First-principles data

[PBEsol] barium dicarbide (C2/m, No. 12) (remark: without LO-TO splitting): highest phonon wavenumber at q = 0 (without LO–TO splitting) = 1852 cm⁻¹ [lab value: BaC2 (I4/mmm): highest zone-centre phonon = 1831 cm⁻¹ (powder, Raman)]
[PET-OMat-S (machine-learned potential)] Ge3Sn2Se2Te3 (C2/m) (remark: without LO-TO splitting): highest phonon wavenumber at q = 0 (without LO–TO splitting) = 139 cm⁻¹
[EAM (force field)] Pt3Cu5 (P4mm, No. 99) (remark: without LO-TO splitting): highest phonon wavenumber at q = 0 (without LO–TO splitting) = 256 cm⁻¹
[PET-OMat-S (machine-learned potential)] Ru2CoNi2Al3 (R3m) (remark: without LO-TO splitting): highest phonon wavenumber at q = 0 (without LO–TO splitting) = 339 cm⁻¹